We ran SG4 on the (11-20) facet of magnesium zirconium selenide MgZrSe₂ (P6₃/mmc) (9.3 Å film) (remark: doubtful: it includes the strain energy of another functional's geometry) and found that its γ_surf is 1.25 J m⁻².
When the aluminum indium oxide AlInO₃ (C2/m) is calculated with r²SCAN (remark: doubtful), the hole effective mass (harmonic mean over directions) is 3.600 m0.
We ran MACE-MPA-0 (machine-learned potential) on Ag2 Ba2 Cu2 S1 Se3 (Cm) and found that its E_form is -0.86 eV atom⁻¹.
When NiSnSb (R-3m) is calculated with PBEsol, the elastic stiffness c33 is 102.2 GPa, the elastic stiffness c44 is 37.55 GPa and the Voigt-Reuss-Hill Poisson ratio ν_VRH is 0.415.
We ran optB88-vdW on the (010) facet of iridium palladium silicide IrPdSi₂ (P2₁/m) (10.5 Å film) and found that its calculated energy band gap is 0.00 eV.
We ran HISS on the (0001) surface of Ag6Al (R-3) (7.0 Å film) (remark: doubtful: it includes the strain energy of another functional's geometry) and found that its γ_surf is 0.88 J m⁻².
When PtGeTe (P213) is calculated with HSE12s, the calculated largest energy gap near the Fermi level is 0.427 eV and the calculated energy of the lowest unoccupied state relative to the highest occupied state is 0.427 eV.
We ran HSEsol on Br1 Cs1 I2 K2 (Cmmm) and found that its calculated energy band gap is 4.75 eV.
We ran HSE06 on the tungsten silicide W₂Si (P-31m) and found that its calculated energy band gap is 0.00 eV.
We ran PBEsol+DMFT on V_Co[0] in cobalt nickel silicide Co₄NiSi₅ (P4/m) (30-atom cell) and found that its largest persistent d-electron local moment in the paramagnet is 0.150 μ_B and its largest instantaneous d-shell magnetic moment is 1.310 μ_B.
We ran LDA on the (010) facet of Pb1 S1 Se1 Sn1 (Cm) (6.3 Å film) and found that its ionization potential (IP) is 4.74 eV.
We ran HSE06 on NaAg3S2 (Fd-3m) and found that its unit-cell parameter a is 12.51 Å. Experiment gives NaAg3S2 (Fd-3m) a = 12.358 Å (diffraction).
When the (100) facet of praseodymium iron silicide PrFeSi (P4/nmm) (4.0 Å film) is calculated with PBEsol (remark: doubtful), the γ_surf is 1.48 J m⁻².
We ran r²SCAN on C_O (next to 4 Ca) in calcium niobium oxide Ca₂Nb₂O₇ (Fd-3m) (1 in 28) and found that its energy of substitution is 9.18 eV.
When Sbᵢ[0] in As3 Ga6 In2 Sb5 (Fmm2) (32-atom cell) is calculated with r²SCAN, the largest displacement magnitude among host-lattice atoms is 1.552 Å.
When Ge_Ga (site 2 of 6) in Ga6 P1 Sb5 (Pm) (1 in 12) is calculated with r²SCAN, the density of states N(E) averaged over approximately E_F ± 0.4 eV is 0.075 states/eV per atom.
When a neutral C interstitial in HfTa2C2 (Immm) (35-atom cell) is calculated with LDA, the density of states N(E) averaged over approximately E_F ± 0.4 eV is 0.326 states/eV per atom.
We ran PBEsol on the (001) facet of barium indium germanide BaIn₄Ge₂ (P4₂/mnm) (11.2 Å film) and found that its γ_surf is 0.51 J m⁻².
When Br_Cl[0] in a sheet of Bi2 Br1 Cl1 O2 (under -2% of biaxial strain in its plane, 24-atom cell) is calculated with PBEsol, the ionization potential (IP) is 7.10 eV.
When the (010) facet of Sr-Rh-Bi compound SrRhBi (P2₁/m) (11.3 Å film) is calculated with r²SCAN, the mean nearest-neighbour distance is 2.775 Å, the extent of the slab's atomic coordinates along the surface normal is 9.153 Å and the minimum atomic pair distance r_min is 2.642 Å.
When Ni_Hf in hafnium silicide Hf₂Si (I4/mcm) (6.25% Ni) is calculated with AM05, the density of states N(E) averaged over approximately E_F ± 0.4 eV is 0.616 states/eV per atom.
We ran SevenNet-l3i5 (machine-learned potential) on a neutral Cd vacancy (site 2 of 3) in Mg2Cd4S3Se3 (P2/m) (24-atom cell, from the pure elements) and found that its defect formation enthalpy ΔH_f is 2.30 eV.
When Cd6 S5 Se1 (C222) is calculated with SG4, the conduction-band effective mass is 0.11 m0.
We ran PBEsol0+SOC on Bi2 F1 In1 O4 (C2/m) and found that its calculated largest energy gap near the Fermi level is 3.848 eV and its calculated energy of the lowest unoccupied state relative to the highest occupied state is 3.848 eV.